Measurements on AlPO4 (berlinite, P3121) find a shear modulus of 33 GPa (single crystal, 298 K, isotropic average). According to r2SCAN, AlPO₄ (aluminum phosphate) (space group I4̄) has a modulus of rigidity (G) of 24 GPa and an elastic modulus (E) of 52 GPa.

Measurements on UO3 (P21) find a band gap of 2.17 eV (experimental value quoted from Idriss). According to r2SCAN, UO₃ (uranium trioxide) (space group Cmmm) has a calculated direct band gap of 2.01 eV.

According to PBE, MgK₂Te₂ (space group Ibam) has an average volume per atom of 39 Å^3/atom.

According to r2SCAN+rVV10, CuFeSiO4 (space group I-4) has a signed distance to the hull of all other phases (positive above) of 147 meV atom⁻¹.